When germanium-IV (+3% equibiaxial strain in (110)) is calculated with PET-OMat-S (machine-learned potential), the volume per atom is 22.8 Å3/atom. In the lab, unstrained Ge (Fd-3m) shows a volume of 22.63 Å³/atom (diffraction). We ran PET-OMat-S (machine-learned potential) on TiFeO4 in C222 (uniaxial strain ε = -0.75% along [110]) and found that its volume per atom is 11.7 Å3/atom.